At the r²SCAN + SOC level, LaMnSi₂ in Cmcm, orthorhombic shows a Mn orbital moment for magnetization along the b axis of 0.008 μB, a La orbital moment for magnetization along the a axis of -0.006 μB and a Mn orbital moment for magnetization along the a axis of 0.013 μB. According to r²SCAN, Na₄ZnNp₃N₈ in R-3m, rhombohedral has an E_hull of 76 meV/atom. At the r²SCAN level, Ba2MgGa in Cmcm shows a size of the Mg NMR quadrupolar coupling CQ of 8.40 MHz, a highest nuclear quadrupole resonance frequency of magnesium of 2.37 MHz, a main component Vzz of the EFG tensor at Ga of 1.67 ×10²¹ V/m², a Ga quadrupolar asymmetry parameter ηQ of 0.05, a size of the Ga NMR quadrupolar coupling CQ of 6.89 MHz and a highest nuclear quadrupole resonance frequency of gallium of 3.44 MHz. At the r²SCAN level, recoil-free γ-ray resonance absorption by gold-197 in PtAuSn₄ in P4/mmm, tetragonal shows an Au Mössbauer ΔEQ of -0.16 mm/s, a main component Vzz of the EFG tensor at Au of -1.49 ×10²¹ V/m² and an Au quadrupolar asymmetry parameter ηQ of 0.00. According to r²SCAN, Rh3IrB3 in R-3 has a main component Vzz of the EFG tensor at Ir of -0.81 ×10²¹ V/m², an Ir quadrupolar asymmetry parameter ηQ of 0.00, a size of the Ir NMR quadrupolar coupling CQ of 16.0 MHz and a highest nuclear quadrupole resonance frequency of iridium of 7.99 MHz. At the r²SCAN with HSE06 band edges level, a Mg dopant on a Ga site in Ba₂InGaO₅ in Imma, orthorhombic (in the growth limit that most favours this defect) shows an E_form at the VBM (q = 0) of 0.98 eV. According to r²SCAN, PdCrIrO₆ in P-31c, trigonal has a size of the Ir NMR quadrupolar coupling CQ of 189 MHz and a highest nuclear quadrupole resonance frequency of iridium of 94.7 MHz. At the HSE06 level, a N dopant on a S site in 1T-platinum disulphide shows a charge-state transition level (0/−) referenced to the VBM of 0.89 eV and a charge-state transition level (0/−) under the CBM of 0.33 eV. According to HSE06 + SOC, Cu₂InGaSe₄ in I-42m, tetragonal has a S (undoped, τ ∝ 1/DOS, 600 K) of -654 μV/K and a S (undoped, τ ∝ 1/DOS, 900 K) of -427 μV/K. At the HSE06 level, a vacant Te site in BaYCuTe₃ in Cmcm, orthorhombic (8f (0, 0.36, 0.56)) (remark: further charges may be stable) shows a charge-state transition level (2+/0) referenced to the VBM of 0.81 eV and a charge-state transition level (2+/0) under the CBM of 0.35 eV. At the HSE06 level, Cr on Mg's site in amorphous MgAl2O4 (mean over sites) (remark: this method failed its lab check; a learned potential made the glass) shows an effective electron–electron correlation energy U (charge state +2) of 1.45 eV, an effective electron–electron correlation energy U (charge state +1) of 1.87 eV and an effective electron–electron correlation energy U (charge state 0) of 2.56 eV. At the r²SCAN + SOC level, YMnAl₄ in Pmma, orthorhombic shows a MAE density of 0.0022 MJ/m³ and a MCA energy of 0.0014 meV per magnetic atom. According to G0W0 from r²SCAN, plus r²SCAN's shift by spin-orbit coupling, CuInTe2 in I-42d (on the r2SCAN+rVV10 structure) has a theoretical bandgap energy of 0.8 eV. Measurements on it find a band gap of 1.06 eV. According to r²SCAN+rVV10 and r²SCAN, ZrSnS₄ in C2/m, monoclinic has a polaron-renormalized hole effective mass of 2.0 m_0. According to r²SCAN + SOC, Hf₃Mn₂Cu in P4/mmm, tetragonal has an orbital moment μL of Cu for spins parallel to the c axis of 0.013 μB and a Cu orbital moment for magnetization along the a axis of 0.009 μB. According to r²SCAN, recoil-free γ-ray resonance absorption by gold-197 in Pb₂AuNpO₈ in C2/m, monoclinic has an Au Mössbauer ΔEQ of -0.74 mm/s, a main component Vzz of the EFG tensor at Au of -6.68 ×10²¹ V/m² and an Au quadrupolar asymmetry parameter ηQ of 0.49. At the r²SCAN + SOC level, NiPd₆Sb in C2/m, monoclinic shows an orbital magnetic moment of nickel with spins along [1 0 −0.93] of 0.081 μB. At the r²SCAN shifted to the HSE06 gap level, Li₄RhTiO₆ in C2, monoclinic shows an α_dir(589 nm) of 33 per μm. At the r²SCAN+rVV10 level, Pm-3m TiTc(100) on Cm B4C(010) (remark: this method failed a lab check: work of separation) shows a work per unit area to separate the interface into two free surfaces of 5.21 J m⁻². According to r²SCAN + SOC, free carriers (electrons) in Ge₂TeS in P2₁/m, monoclinic (remark: The undoped crystal's own electrons and holes change the coefficient by 10 μV/K or more up to 10¹⁸ per cm³ at 600 K and up to 10¹⁹ at 900 K, and the second set's often at heavier doping and lower temperature too. Those values, of which some even have their sign reversed, hang on the gap, and on giving electrons and holes the same relaxation time. r2SCAN usually makes a gap too narrow. HSE06 gives these bands a gap of 0.83 eV) has a peak τ-scaled power factor σS²/τ at 300 K of 30 ×10¹⁰ W/(m K² s). According to r²SCAN, SrAu in Cmcm has a size of the Au NMR quadrupolar coupling CQ of 167 MHz and a highest nuclear quadrupole resonance frequency of gold of 88.0 MHz. At the r²SCAN + SOC level, V2Ni3Ge in P63/mmc shows a MAE density of -0.19 MJ/m³ and a MCA energy of -0.044 meV per magnetic atom. According to HSE06 + SOC, free carriers (electrons) in gamma-tricalcium orthophosphate has a peak τ-scaled power factor σS²/τ at 300 K of 11 ×10¹⁰ W/(m K² s), a peak τ-scaled power factor σS²/τ at 600 K of 29 ×10¹⁰ W/(m K² s) and a peak τ-scaled power factor σS²/τ at 900 K of 51 ×10¹⁰ W/(m K² s). At the r²SCAN level, BaPd₂Pt in R-3m, rhombohedral shows a Pd quadrupolar asymmetry parameter ηQ of 0.05.